Formula & Symmetry & System & Functional & Remark & Calculated E$_{gap}$ [eV] & observed \\
\hline
CdZnI$_4$ & - & nanosheet & rev-vdW-DF2 & - & 2.08 & - \\
Zr$_2$CS MAX phase & - & under 5 GPa & GGA-PBEsol & - & 0.00 & Zr2CS (211 MAX phase, hexagonal, P63/mmc) at ambient pressure: band gap = 0 eV (metallic, no gap) \\
In3GaN4 & R3m & - & r²SCAN & doubtful: the gap is so narrow that the bands may be crossed or inverted & 0.13 & - \\
Cd2SeTe & P3m1 & - & GGA-PBEsol & - & 0.16 & - \\
trigonal ScInN$_2$ & P3m1 & biaxial ε$_∥$ = -1%, (0001) plane & GW (G0W0@PBE) & - & 2.14 & - \\
wurtzite GeC & P6$_3$mc & initialized in the wurtzite phase & optB88-vdW & - & 2.36 & - \\
trigonal In$_2$GaP$_2$Sb & P3m1 & +4.5% [0001]/[11$\bar{2}$0] shear strain & LAK & - & 0.00 & - \\
CuAu-ordered Ga$_2$PAs & P$\bar{4}$m2 & uniaxially strained by +1% along [001], zero transverse strain & HSE06@PBE & - & 1.83 & unstrained Ga2PAs (alloy, F-43m): band gap = 2.0 eV (300 K) \\